Within LDA, Au in No. 139 is found to have a density of states N(E) averaged over approximately EF ± 0.2 eV of 0.280 states/eV per atom, an average Fermi velocity of 13.89 10⁵ m/s, a stiffness matrix element C11 of 176.3 GPa, a stiffness matrix element C12 of 180.8 GPa, a stiffness matrix element C13 of 181.3 GPa and a stiffness matrix element C33 of 262.0 GPa.

A 2D sheet of SnO (uniaxial strain of +4.8% parallel to the shortest primitive vector, no Poisson relaxation) was studied in PET-OMAD-S (machine-learned potential) (remark: without LO-TO splitting), where its highest-frequency Γ mode without LO–TO splitting equals 445 cm^-1.

When KMgF3 (Pm-3m) is measured, the highest zone-centre phonon is 456.7 cm⁻¹ (single crystal, infrared reflectivity at room temperature). cubic perovskite KMgF₃ was studied in PBEsol+D3(BJ) (remark: without LO-TO splitting), where its highest-frequency Γ mode without LO–TO splitting equals 494 cm^-1.

GeSiO4 in P21/c (+1% uniaxial strain along [010]) was studied in r²SCAN (remark: doubtful: the differences between the cells may be largely numerical noise or rounding), where its mh* (harmonic average over directions) equals 1.311 m0.

4H-SiC was studied in GFN1-xTB (tight binding), where its energy per atom referenced to the R3m structure equals 8.07 meV atom⁻¹.

Within PET-MAD-S 1.6+D3(BJ) (machine-learned potential), In₂GeSiO₇ in No. 8 (-1.5% isotropic strain within the (001) plane) is found to have a ΔE vs. the undeformed cell of 2.880 meV atom⁻¹ and a mean in-plane stress (negative in compression) of -2.430 GPa.

SiO2 in I-42d (at 8 GPa) was studied in PET-OMAD-S+D3(BJ) (machine-learned potential), where its enthalpy with the Ibam phase taken as zero equals -298.8 meV atom⁻¹.

VFeNi₆ in No. 65 was studied in PBE, where its density of states N(E) averaged over approximately EF ± 0.4 eV equals 0.894 states/eV per atom, its spin polarization ratio near the Fermi energy equals -29.90 % and its largest local magnetic moment (spin contribution) equals 3.012 μB.

HfSi₅N₈ in No. 166 was studied in HSE06@PBE, where its calculated band gap Eg equals 3.27 eV.

Within PBE, B2 PtTi in Pm-3m is found to have a density of states N(E) averaged over approximately EF ± 0.2 eV of 1.466 states/eV per atom, an average Fermi velocity of 3.786 10⁵ m/s, a stiffness matrix element C11 of 153.1 GPa, a stiffness matrix element C12 of 199.9 GPa and a stiffness matrix element C44 of 49.46 GPa.

Within PBEsol, a 2D sheet of SnZrSe₂Te₂ (in-plane strain: -1.2%, biaxial) is found to have a workfunction of 5.52 eV.

EuVO₂S in No. 123 was studied in PBEsol, where its theoretical density equals 6.429 g/cm³, its average distance from each atom to its closest neighbor equals 2.163 Å, its unit-cell edge length a equals 3.843 Å, its unit-cell parameter c equals 4.669 Å and its V-site bond length averaged over the 4 nearest neighbours equals 1.921 Å.

Mo₃ReS₈ in No. 187 was studied in GFN1-xTB (tight binding) (remark: doubtful: it relaxed to a cell whose proportions differ from the given one's by over 8%), where its cell volume per atom equals 17.8 A^3/atom.

TiGeSi2O8 in P3m1 (on the lattice of ZrGeSi2O8) was studied in PBEsol, where its mh* (harmonic average over directions) equals 1.906 m0.

Within PET-OMat-S (machine-learned potential), Pd₂MnNiO₄ in No. 12 is found to have a shear modulus (VRH average) of 70.32 GPa and a VRH-averaged elastic modulus E of 181.7 GPa.

Within GW (G₀W₀@PBE), ordered Mg₀.₅Hg₀.₅Se in No. 156 ([1-100] axis strained by -2.25%, remaining dimensions unchanged) is found to have a calculated Eg^dir of 0.844 eV.

Measurements on AlCo (Pm-3m) find a Young's modulus of 294 GPa (B2). Within r²SCAN, CsCl-type AlCo is found to have a density of states N(E) averaged over approximately EF ± 0.2 eV of 0.346 states/eV per atom, a shear modulus (VRH average) of 134.2 GPa, a VRH-averaged elastic modulus E of 328.9 GPa, a stiffness matrix element C11 of 333.2 GPa, a stiffness matrix element C12 of 133.3 GPa and a stiffness matrix element C44 of 163.4 GPa.

Within r²SCAN, W₃HfO₈ in No. 10 is found to have a density of states N(E) averaged over approximately EF ± 0.4 eV of 0.367 states/eV per atom.

Au₂Sn in No. 194 was studied in PBEsol, where its theoretical density equals 14.36 g/cm³, its average distance from each atom to its closest neighbor equals 2.825 Å, its unit-cell edge length a equals 4.923 Å, its unit-cell parameter c equals 5.649 Å and its Sn-site bond length averaged over the 11 nearest neighbours equals 3.020 Å.

Fe7O8 in R-3m (-4.5% uniaxial strain along [0001]) was studied in PET-OMat-S (machine-learned potential) (remark: doubtful), where its ΔE vs. the undeformed cell equals 9.241 meV atom⁻¹ and its stress along the uniaxial loading direction (positive for tension) equals -6.076 GPa.

Zn3CdS2SeTe in Cm (+1% biaxial strain in the (001) plane) was studied in PBEsol, where its cell volume per atom equals 23.7 A^3/atom.

Within PET-MAD-S 1.6 (machine-learned potential), Ta2CuAl5 in P4/mmm is found to have a cell volume per atom of 15.3 A^3/atom.

MnMoO₄ in No. 65 ((010)-plane biaxial strain: +1%, cell clamped out of plane) was studied in PET-OMat-S (machine-learned potential), where its ΔE vs. the undeformed cell equals 11.49 meV atom⁻¹ and its mean in-plane stress (negative in compression) equals 4.873 GPa.

Within HSE06@PBE, a 2D sheet of ordered W₀.₅Mo₀.₅S₂ (in-plane uniaxial ε = -2%, ⊥ shortest lattice translation) is found to have a calculated Eg^dir of 2.328 eV.